CaZnSbBr [P-3m1] by r2SCAN → calculated E_gap 0.7 eV
cubic nickel dinitrate (Ni(NO3)2) [Pa-3] by r2SCAN+U (remark: the magnetic order is undecided) → net magnetization 0.2 Bohr magnetons per atom
rhombohedral BO3Rh [R-3c], temperature: 300 by Boltzmann equation in the hybrid HSE06 → average lattice thermal conductivity at 300 K (HSE06) 71.1 W m-1 K-1, smallest principal value of the HSE06 BTE lattice thermal conductivity tensor at 300 K 64.52 W m-1 K-1, ratio of maximum to minimum directional lattice thermal conductivity at 300 K from the Boltzmann transport equation with HSE06 1.15, average phonon broadening relative to mode frequency at 300 K from the BTE with the HSE06 hybrid functional 0.53 %, off-diagonal share of the lattice thermal conductivity at 300 K in an HSE06 BTE calculation 0.43 %
rhombohedral BiGaTe [R-3m] by r2SCAN+rVV10 → K0 24 GPa
B4 zinc(II) oxide by HSE06 → formation energy from the elements -1.5 eV atom⁻¹; vs measured: formation enthalpy -348 kJ/mol (298 K)
tetragonal In4S5 [I4/m] by r2SCAN+rVV10, from the Fermi surface → mean plasma energy ħω_p 3.92 eV
tetragonal As4Ta5 [I4/m] by r2SCAN+rVV10, from the Fermi surface → mean plasma energy ħω_p 2.71 eV
trigonal Ca2NNa2(0001) surface [P-3m1] by r2SCAN+rVV10 → surface energy per unit area 0.6 J/m^2
rhombohedral MgO12Sn6 [R-3] by r2SCAN → G 47 GPa, elastic modulus 124 GPa
double perovskite Ba2MgWO6 [Fm-3m] by r2SCAN → K0 136 GPa; vs measured: bulk modulus 137 GPa (powder, high-pressure equation of state)
triclinic iron metagermanate (FeGeO3) [P-1], temperature: 300 by Boltzmann equation in r2SCAN+U (remark: without scattering by spins) → r2SCAN+U BTE lattice thermal conductivity κ_lat at 300 K, averaged over x, y and z 10.70 W m-1 K-1, smallest principal value of the r2SCAN+U lattice thermal conductivity tensor at 300 K 5.80 W m-1 K-1, maximum-to-minimum directional phonon thermal conductivity ratio at 300 K from r²SCAN+U 2.7
rhombohedral Ag2O3Pd [R3c], temperature: 300 by r2SCAN → κL along the highest-κ direction at 300 K (r2SCAN, BTE) 2.80 W m-1 K-1, lattice contribution to the thermal conductivity at 300 K (directional average, single isotope per element, r2SCAN + BTE) 2.73 W m-1 K-1, proportion of heat-carrying phonon scattering due to four-phonon interactions in an r2SCAN BTE calculation at 300 K 16.1 %, κ-weighted median phonon MFP (r2SCAN, BTE, 300 K) 9.0 nm, a-axis lattice thermal conductivity at 300 K (r2SCAN, phonon BTE) 2.62 W m-1 K-1, κL along b at 300 K (r2SCAN, phonon BTE) 2.62 W m-1 K-1